Q: What does DFT-r2SCAN give for AlBrCuGaS3 in No. 8?
A: The cell parameter a is 12.46 Å, the b-axis lattice constant is 3.694 Å, the unit-cell edge length c is 6.644 Å, the ρ is 3.698 g/cm³, the mean nearest-neighbour distance is 2.264 Å and the lattice angle β of the conventional cell is 98.97 °.

Task: estimate the DFT-r2SCAN result for Ge3MoSiTi in No. 5 (-0.75% biaxial strain in the (010) plane).
Answer: cell parameter a 4.806 Å, b-axis lattice constant 8.684 Å, unit-cell edge length c 4.920 Å, ρ 7.223 g/cm³, mean nearest-neighbour distance 2.542 Å and minimum first-shell distance around Si 2.513 Å

Task: estimate the DFT-r2SCAN result for GeSi4Sn in No. 44 (at 0.5 GPa).
Answer: cell parameter a 3.988 Å, b-axis lattice constant 3.994 Å, unit-cell edge length c 17.00 Å, ρ 3.725 g/cm³, mean nearest-neighbour distance 2.420 Å and minimum first-shell distance around Si 2.381 Å

Q: What does DFT-r2SCAN give for AlOY3 in No. 221?
A: The cell parameter a is 4.719 Å, the ρ is 4.892 g/cm³ and the mean nearest-neighbour distance is 2.555 Å.

Task: estimate the DFT-PBEsol result for Li2BaMg2Si2 in R-3m.
Answer: cell parameter a 4.532 Å, unit-cell edge length c 25.87 Å, ρ 2.772 g/cm³ and mean nearest-neighbour distance 2.791 Å
In experiments on it, a = 4.578, c = 26.052 Å (293 K, diffraction).

Q: What does DFT-r2SCAN give for VCuPd2 in P4/mmm?
A: The cell parameter a is 2.734 Å, the unit-cell edge length c is 7.265 Å, the ρ is 10.01 g/cm³, the mean nearest-neighbour distance is 2.652 Å, the average distance from Cu to its 12 nearest neighbors is 2.679 Å and the average distance from Pd to its 12 nearest neighbors is 2.680 Å.

Task: estimate the r²SCAN+rVV10 result for TeS2 in C2 (at 4 GPa).
Answer: cell parameter a 7.086 Å, b-axis lattice constant 3.900 Å, unit-cell edge length c 4.976 Å, ρ 4.630 g/cm³, mean nearest-neighbour distance 2.220 Å and minimum first-shell distance around S 2.076 Å

Q: What does DFT-r2SCAN give for theta-NTa?
A: The cell parameter a is 2.936 Å, the unit-cell edge length c is 2.885 Å, the ρ is 15.03 g/cm³, the mean nearest-neighbour distance is 2.226 Å, the minimum first-shell distance around Ta is 2.226 Å and the distance from tantalum to the furthest atom in its first coordination sphere is 2.226 Å.
In the lab, NTa (P-6m2) shows a = 2.933, c = 2.864 Å (WC type, formed under pressure). In the lab, NTa (ε, hexagonal, P-62m) shows a density of 13800 kg/m³.

Q: What does DFT-r2SCAN give for Al4CdP4Te in No. 160 (-1% uniaxial strain along [11-20])?
A: The cell parameter a is 3.962 Å, the unit-cell edge length c is 50.35 Å, the ρ is 3.457 g/cm³, the mean nearest-neighbour distance is 2.419 Å, the minimum first-shell distance around P is 2.384 Å and the distance from phosphorus to the furthest atom in its first coordination sphere is 2.484 Å.

Task: estimate the r²SCAN+D3(BJ) result for InGaS2 in R3m (-1% biaxial strain in the (0001) plane).
Answer: cell parameter a 3.675 Å, unit-cell edge length c 24.11 Å, ρ 4.393 g/cm³, mean nearest-neighbour distance 2.418 Å, minimum first-shell distance around Ga 2.356 Å and distance from gallium to the furthest atom in its first coordination sphere 2.615 Å

Q: What does DFT-r2SCAN give for C2PSbSc4 in No. 187?
A: The cell parameter a is 3.419 Å, the unit-cell edge length c is 13.40 Å, the ρ is 4.367 g/cm³ and the mean nearest-neighbour distance is 2.456 Å.

Q: What does DFT-r2SCAN give for Ag2SrTe2 in No. 164?
A: The cell parameter a is 4.695 Å, the unit-cell edge length c is 7.719 Å, the ρ is 6.295 g/cm³ and the mean nearest-neighbour distance is 2.971 Å.

Q: What does DFT-r2SCAN give for half-Heusler NiSbV (at 2.5 GPa)?
A: The cell parameter a is 5.830 Å, the ρ is 7.755 g/cm³ and the mean nearest-neighbour distance is 2.525 Å.
When NiSbV (half-Heusler, F-43m) at ambient pressure is measured, a = 5.78 Å.

Task: estimate the DFT-r2SCAN result for La2O2Sb in No. 139.
Answer: cell parameter a 4.053 Å, unit-cell edge length c 14.03 Å, ρ 6.218 g/cm³, mean nearest-neighbour distance 2.628 Å and average distance from Sb to its 20 nearest neighbors 3.896 Å
When it is measured, a = 4.067, c = 13.705 Å (anti-ThCr2Si2 type tetragonal, powder).

Q: What does DFT-r2SCAN give for SrAgO2 in P4/mmm (+0.8% uniaxial strain along [001])?
A: The cell parameter a is 4.196 Å, the unit-cell edge length c is 3.387 Å, the ρ is 6.335 g/cm³, the mean nearest-neighbour distance is 2.248 Å, the minimum first-shell distance around Sr is 2.696 Å and the distance from strontium to the furthest atom in its first coordination sphere is 2.696 Å.

Q: What does DFT-r2SCAN give for GeSiTi2Zr2 in No. 99 (-1% biaxial strain in the (001) plane)?
A: The cell parameter a is 3.774 Å, the unit-cell edge length c is 7.419 Å, the ρ is 5.953 g/cm³, the mean nearest-neighbour distance is 2.709 Å, the minimum first-shell distance around Ti is 2.667 Å and the distance from titanium to the furthest atom in its first coordination sphere is 2.710 Å.

Q: What does DFT-HSE06 give for CN2Zn in No. 122 (at 6 GPa)?
A: The cell parameter a is 8.391 Å, the unit-cell edge length c is 5.521 Å, the ρ is 3.602 g/cm³, the mean nearest-neighbour distance is 1.397 Å, the minimum first-shell distance around Zn is 1.946 Å and the distance from zinc to the furthest atom in its first coordination sphere is 2.004 Å.
Measurements on CN2Zn (I-42d) at ambient pressure find a = 8.805, c = 5.433 Å (single crystal, 293 K, single-crystal X-ray diffraction).

Task: estimate the DFT-r2SCAN result for MgAc2O4 in I4/mmm.
Answer: cell parameter a 3.954 Å, unit-cell edge length c 13.14 Å, ρ 8.764 g/cm³ and mean nearest-neighbour distance 2.213 Å

Q: What does DFT-HSE06 give for AuCsSe in No. 63?
A: The cell parameter a is 7.312 Å, the b-axis lattice constant is 8.769 Å, the unit-cell edge length c is 7.183 Å, the ρ is 5.896 g/cm³ and the mean nearest-neighbour distance is 2.849 Å.
In experiments on it, a = 7.165, b = 8.625, c = 6.862 Å (diffraction, on the paper's own axes).

Task: estimate the DFT-r2SCAN result for Ag3RbTe2 in No. 164 (+1.6% biaxial strain in the (0001) plane).
Answer: cell parameter a 6.010 Å, unit-cell edge length c 7.061 Å, ρ 4.994 g/cm³, mean nearest-neighbour distance 2.861 Å, minimum first-shell distance around Rb 3.777 Å and distance from rubidium to the furthest atom in its first coordination sphere 3.777 Å

Q: What does HSE06+D3 give for CaClI in C2/m (at 2 GPa)?
A: The cell parameter a is 13.54 Å, the b-axis lattice constant is 4.262 Å, the unit-cell edge length c is 7.198 Å, the ρ is 3.523 g/cm³, the mean nearest-neighbour distance is 2.833 Å and the minimum first-shell distance around I is 3.076 Å.

Task: estimate the DFT-r2SCAN result for rock-salt MgSe.
Answer: cell parameter a 5.464 Å, ρ 4.204 g/cm³, mean nearest-neighbour distance 2.732 Å and average distance from Se to its 6 nearest neighbors 2.732 Å
Experimentally, it has a = 5.451 Å (NaCl type) and a density of 4.21 g/cm³ (rock salt).

Task: estimate the DFT-PBEsol result for rhombohedral O3V2 (+2% biaxial strain in the (11-20) plane).
Answer: cell parameter a 4.824 Å, unit-cell edge length c 14.51 Å, ρ 5.209 g/cm³, mean nearest-neighbour distance 1.957 Å, minimum first-shell distance around O 1.955 Å and distance from oxygen to the furthest atom in its first coordination sphere 2.027 Å
Experiment gives unstrained O3V2 (corundum, R-3c) a = 4.955 Å. Experiment gives unstrained O3V2 (karelianite, R-3c) a density of 5.0216 g/cm³ (X-ray density).

Q: What does HSE06+D3 give for CClF3 in Cmc21 (at 8 GPa)?
A: The cell parameter a is 6.349 Å, the b-axis lattice constant is 8.763 Å, the unit-cell edge length c is 4.247 Å, the ρ is 2.936 g/cm³, the mean nearest-neighbour distance is 1.406 Å and the minimum first-shell distance around F is 1.329 Å.

Task: estimate the DFT-r2SCAN result for Ag2ZnCl4 in I-4.
Answer: cell parameter a 5.713 Å, unit-cell edge length c 10.96 Å, ρ 3.924 g/cm³, mean nearest-neighbour distance 2.367 Å and average distance from Ag to its 4 nearest neighbors 2.598 Å

Task: estimate the DFT-r2SCAN result for RbY2TlSe4 in P-6m2.
Answer: cell parameter a 4.190 Å, unit-cell edge length c 15.73 Å, ρ 5.439 g/cm³ and mean nearest-neighbour distance 3.009 Å

Q: What does DFT-r2SCAN give for CdPbSn2Te4 in No. 12?
A: The cell parameter a is 14.77 Å, the b-axis lattice constant is 4.501 Å, the unit-cell edge length c is 7.801 Å, the ρ is 6.933 g/cm³, the mean nearest-neighbour distance is 3.123 Å and the lattice angle β of the conventional cell is 99.74 °.

Q: What does DFT-r2SCAN give for Al5As4Ga3Sb4 in No. 160?
A: The cell parameter a is 4.190 Å, the unit-cell edge length c is 82.14 Å, the ρ is 4.510 g/cm³ and the mean nearest-neighbour distance is 2.526 Å.

Task: estimate the DFT-PBEsol result for HfO8SiSn2 in No. 119.
Answer: cell parameter a 6.721 Å, unit-cell edge length c 6.355 Å, ρ 6.617 g/cm³ and mean nearest-neighbour distance 1.842 Å

Task: estimate the rVV10 result for Cl4Fe in No. 65.
Answer: cell parameter a 7.625 Å, b-axis lattice constant 8.297 Å, unit-cell edge length c 3.423 Å, ρ 3.031 g/cm³ and mean nearest-neighbour distance 2.237 Å

Task: estimate the DFT-r2SCAN result for chalcopyrite ZnSnAs2 in I-42d.
Answer: cell parameter a 5.864 Å, unit-cell edge length c 11.77 Å, ρ 5.481 g/cm³ and mean nearest-neighbour distance 2.505 Å
Measurements on it find a = 5.851, c = 11.704 Å (chalcopyrite, 298 K) and a density of 5.53 g/cm³ (chalcopyrite, pycnometric).

Q: What does DFT-PBEsol give for ThCr2Si2-type GdIr2Si2?
A: The cell parameter a is 4.044 Å, the unit-cell edge length c is 9.960 Å, the ρ is 12.19 g/cm³ and the mean nearest-neighbour distance is 2.534 Å.
When GdIr2Si2 (I4/mmm) is measured, a = 4.06, c = 9.93 Å (X-ray diffraction).